Lattice thermal conductivity at 300 K, by material and method

Nb4AlC3 (P63/mmc). Calculations give 51 W/(m K) with DFT (r2SCAN). Experiment gives 13.5 W/(m K) (thermal conductivity, ceramic, 298 K, hot pressed).

alpha-V2O5 (Pmmn). Calculations give 5.022 W/(m K) with PET-MAD-S 1.6 (machine-learned potential), 6.9 W/(m K) with r²SCAN+rVV10, 5.258 W/(m K) with DFT-PBEsol, 6.88 W/(m K) with Boltzmann equation in r²SCAN+rVV10 and 6.322 W/(m K) with DFT (r2SCAN). In the lab it is 4.4 W/(m K) (thermal conductivity, 298 K).

Y3Cu3Sb4 (I-43d). Calculations give 2.82 W/(m K) with Boltzmann equation in r²SCAN+rVV10, 2.5 W/(m K) with DFT (r2SCAN) and 2.54 W/(m K) with Boltzmann equation in the hybrid HSE06. In the lab it is 3.8 W/(m K) (thermal conductivity, 300 K, less the electrons' part).

Te-I. Calculations give 1.6 W/(m K) with r²SCAN+rVV10 and 1.62 W/(m K) with Boltzmann equation in r²SCAN+rVV10. Measurements give 2.3 W/(m K) (thermal conductivity, trigonal, 298 K) and 3 W/(m K) (thermal conductivity, trigonal).

TiS3 (P21/m). Calculations give 8.57 W/(m K) with Boltzmann equation in r²SCAN+D4, 8.5 W/(m K) with r²SCAN+rVV10, 10.99 W/(m K) with Boltzmann equation in the hybrid HSE06+D3, by the Boltzmann equation in HSE06 and 8.43 W/(m K) with Boltzmann equation in r²SCAN+rVV10. Experiment gives 3.5 W/(m K) (thermal conductivity, polycrystal, 95% dense, laser flash diffusivity from 323 K) and 3.7 W/(m K) (thermal conductivity, polycrystal, 95% dense, 325 K, laser flash diffusivity).

ZnSnAs2 (I-42d). Calculations give 18.13 W/(m K) with Boltzmann equation in PET-MAD, on a structure that the potential relaxed and DFT didn't, by the Boltzmann equation in a learned potential. Measurements give 5.6 W/(m K) (thermal conductivity, polycrystal, 300 K, flash thermal diffusivity), 15 W/(m K) (thermal conductivity, chalcopyrite, 300 K) and 7.4 W/(m K) (thermal conductivity, 298 K).

MnPSe3 (R-3). Calculations give 3.1 W/(m K) with r²SCAN+rVV10. Measurements give 7 W/(m K) (thermal conductivity, single crystal, in the basal plane, 295 K, steady-state heater and two thermocouples).

SmPO4 (P21/c). Calculations give 3.5 W/(m K) with DFT (r2SCAN). Experiment gives 3.9 W/(m K) (thermal conductivity, polycrystal, 323 K).

BiTeBr (P3m1). Calculations give 2.29 W/(m K) with Boltzmann equation in r²SCAN+D4, 2.07 W/(m K) with rev-vdW-DF2, 2.273 W/(m K) with r²SCAN+D3(BJ), 2.124 W/(m K) with PET-OMat-S+D3(BJ) (machine-learned potential) and 2.28 W/(m K) with Boltzmann equation in r²SCAN+rVV10. Measurements give 1.3 W/(m K) (thermal conductivity, 295 K, less the electrons' part, experimental lattice part).

chalcopyrite ZnSnP2 (I-42d). Calculations give 39.06 W/(m K) with Boltzmann equation in PBEsol, 39.35 W/(m K) with PET-OMat-S+D3(BJ) (machine-learned potential), 37.67 W/(m K) with DFT (r2SCAN), 38.9 W/(m K) with DFT-PBEsol and 40.31 W/(m K) with Boltzmann equation in r²SCAN+rVV10. Experiment gives 4.2 W/(m K) (thermal conductivity, polycrystal, 300 K, flash thermal diffusivity).

CoSb3 (Im-3). Calculations give 12.46 W/(m K) with DFT (r2SCAN), 11.78 W/(m K) with PET-MAD-S 1.6 (machine-learned potential), 11.33 W/(m K) with Slack's formula on r²SCAN+rVV10's elastic constants, 11.38 W/(m K) with DFT-PBEsol and 11.39 W/(m K) with Boltzmann equation in PET-MAD, on a structure that the potential relaxed and DFT didn't, by the Boltzmann equation in a learned potential. Measurements give 10.5 W/(m K) (thermal conductivity, skutterudite, lattice part) and 10 W/(m K) (thermal conductivity, skutterudite, 298 K).

CuAlTe2 (I-42d). Calculations give 10.58 W/(m K) with Boltzmann equation in PET-MAD, on a structure that the potential relaxed and DFT didn't, by the Boltzmann equation in a learned potential. Experiment gives 0.032 W/(cm K), or 3.2 W/(m K) (thermal conductivity, chalcopyrite), 5.6 W/(m K) (thermal conductivity, 300 K, less the electrons' part) and 0.0325 W/(cm K), or 3.25 W/(m K) (thermal conductivity, chalcopyrite).

Bi2Se3 (R-3m). Calculations give 1.85 W/(m K) with Boltzmann equation in PET-MAD, on a structure that the potential relaxed and DFT didn't, by the Boltzmann equation in a learned potential. In the lab it is 2.4 W/(m K) (thermal conductivity, 298 K) and 1.34 W/(m K) (thermal conductivity, 300 K).

D022 TiAl3. Calculations give 40 W/(m K) with DFT (r2SCAN). In the lab it is 33.5 W/(m K) (thermal conductivity).

α-Fe2O3. Calculations give 14 W/(m K) with r²SCAN+U. Experiment gives 11.3 W/(m K) (thermal conductivity, hematite, 298 K, natural), 15 W/(m K) (thermal conductivity, hematite, 296 K) and 11.28 W/(m K) (thermal conductivity, hematite, 293 K).

SnS (Pnma). Calculations give 2.47 W/(m K) with Boltzmann equation in r²SCAN+rVV10, 2.27 W/(m K) with Boltzmann equation in PET-MAD, on a structure that the potential relaxed and DFT didn't, by the Boltzmann equation in a learned potential, 1.75 W/(m K) with Boltzmann equation in PET-OMAD, on a structure that the potential relaxed and DFT didn't, by the Boltzmann equation in a learned potential and 2.79 W/(m K) with Boltzmann equation in the hybrid HSE06+D3, by the Boltzmann equation in HSE06. Experiment gives 2.42 W/(m K) (thermal conductivity, single crystal, 300 K, light flash and DSC), 1.918 W/(m K) (thermal conductivity, polycrystal, 99% dense, 323 K, total conductivity from thermal diffusivity), 1.23 W/(m K) (thermal conductivity, polycrystal, 295 K, less the electrons' part, laser flash) and 3.03 W/(m K) (thermal conductivity, single crystal, 298 K, lattice part, before Se alloying).